Benchmark for C6H4N2O (P21/c)

Volume
- calculated, r2SCAN+D4: 10.2 Å³/atom
- calculated, rVV10: 10.12 Å³/atom
- calculated, r2SCAN+rVV10: 10 Å³/atom
- calculated, r2SCAN+D3(BJ): 10.11 Å³/atom
- calculated, HSE06+D3: 10.42 Å³/atom
- lab: 10.66 Å³/atom (295 K, diffraction)